Compound; Space group; System; Method; Result; observed
In2GaP3; Imm2; -0.8% uniaxial strain along [010]; HSE06@PBE; calculated E_g 1.7 eV; -
zincblende gallium arsenide; -; -; HSE03; calculated E_g 1.2 eV; band gap 1.43 eV (zincblende)
anti-CdI2-type silver subfluoride; -; -; PBE; "elastic constant C33 183.2 GPa; elastic constant C44 12.03 GPa; ν_H 0.399; longitudinal wave velocity of the polycrystalline aggregate 3.503 km/s; polycrystalline transverse sound velocity 1.437 km/s; θ_D from elastic constants 194.2 K"; -
HfTi6C7; R-3m; -; MACE-MPA-0 (machine-learned potential); mean atomic volume 11 A^3/atom; -
MnO2; Fd-3m; -; PBE; "crystallographic density D_x 4.295 g cm⁻³; nearest-neighbor distance averaged over all atoms 1.922 Å; unit-cell parameter a 8.132 Å; mean distance d_avg of the 6 nearest atoms from the Mn site 1.922 Å"; "a = 8.03 Å (λ, powder, X-ray diffraction); MnO2 (β, P42/mnm): density 5.03 g/cm³"
HfSnC2; Cm; +4.5% shear strain between [010] and [001]; HSE06@PBE; calculated minimum direct band gap 2.728 eV; -
magnesium fluoride; Pa-3; -; HSE06@PBE; calculated minimum direct band gap 8.996 eV; MgF2 (P42/mnm): band gap 12.4 eV (reflectance)
BaCaTi2O6; P4mm; +3% biaxial strain in the (001) plane; PBE; mean atomic volume 13 A^3/atom; -